DFT results

inverse spinel Fe2CoO4 (#74) by PBE+U => net spin moment 0.43 Bohr magnetons per atom [expt.: Fe2CoO4 (spinel, Fd-3m): saturation moment per atom = 0.529 μB]
Rh2VSn (I4/mmm) by revPBE+D3 => lattice parameter along the a axis 4.008 Å, c-axis length 7.293 Å [expt.: a = 4.062, c = 7.291 Å (tetragonally distorted Heusler)]
pyrite-type OsS2, based on the r2SCAN crystal structure by G0W0@HSE06 => theoretical band gap 0.72 eV [expt.: optical gap = 2.0 eV (298 K)]
Mo3Sb7 (#229) by revPBE => Mo spin moment 0.00 μ_B
Zr2Ba3S7 (#136), after r2SCAN+rVV10 structural relaxation by HISS => theoretical smallest valence-to-conduction band separation at the same k-point 2.01 eV [expt.: band gap = 1.28 eV (single crystal, 295 K, photoluminescence peak)]
vacancy-ordered double perovskite SnCs2I6 by r2SCAN+D4 => enthalpy of formation -1.07 eV/atom
face-centered cubic Ir by vdW-DF2 => net spin moment 0.00 Bohr magnetons per atom
Al4W (#8) by LDA => lattice parameter along the a axis 5.204 Å, b 17.553 Å, c-axis length 5.167 Å, β 99.92 °
double perovskite WNiBa2O6 by optB86b-vdW => sound velocity, longitudinal 5.52 km/s, transverse sound speed cT 3.06 km/s, Debye temperature TD 430 K
FeLiPO4 (#62) by GGA-PBE => mean atomic volume 10.6 Å³ per atom [expt.: volume = 10.41 Å³/atom (diffraction)]
pyrochlore Ti2Yb2O7 by r2SCAN0 => lattice parameter along the a axis 9.964 Å [expt.: a = 10.02 Å (cubic pyrochlore, 250 K, neutron powder diffraction)]
CsCl-type AlRu by LAK => mean atomic volume 13.6 Å³ per atom [expt.: volume = 13.39 Å³/atom (diffraction)]
Tl2TeBr6 (P4/mnc) by r2SCANh => theoretical smallest valence-to-conduction band separation at the same k-point 3.00 eV [expt.: optical gap = 2.06 eV (optical)]
antifluorite K2O (#225) by r2SCAN+D4 => mean atomic volume 21.3 Å³ per atom [expt.: volume = 22.22 Å³/atom (diffraction)]
Zr2Ag (I4/mmm) by BLYP => mean atomic volume 22.4 Å³ per atom [expt.: volume = 21.08 Å³/atom (diffraction)]
Mn2O3 (#61) by r²SCAN => Mn spin moment 3.32 μ_B [expt.: ordered moment = 3.3 μB (for Mn, 2 K, neutron powder diffraction)]
In2Li2GeSe6 (#9) by HSE06+D3 => theoretical band gap 2.09 eV [expt.: band gap = 2.3 eV (powder)]
Hf3Ge2 (P4/mbm) by MACE-MPA-0 (a learned potential that was trained on PBE), at its own relaxed structure and not DFT's => mean atomic volume 18.7 Å³ per atom
In2Te3 (#44) by vdW-DF-cx => mean atomic volume 35.2 Å³ per atom [expt.: In2Te3 (F-43m): volume = 35.18 Å³/atom (diffraction)]
BaCrO4 (Pnma) by BEEF-vdW => lattice parameter along the a axis 9.176 Å, b 5.777 Å, c-axis length 7.485 Å [expt.: a = 9.103, b = 5.526, c = 7.337 Å (diffraction, on the paper's own axes)]
zinc-blende ZnS (#216) by HSEsol => Debye temperature TD 363 K [expt.: Debye temperature = 315 K (cubic, 300 K)]
ScCl3 (#148) by r2SCAN+rVV10 => theoretical band gap 4.09 eV
full-Heusler GaVCo2 by vdW-DF2 => enthalpy of formation -0.18 eV/atom [expt.: formation enthalpy = -113 kJ/mol (at 298 K, by direct synthesis calorimetry)]
SnF4 (#139) by vdW-DF3-opt2 => enthalpy of formation -2.47 eV/atom [expt.: formation enthalpy = -1188 kJ/mol (298.15 K)]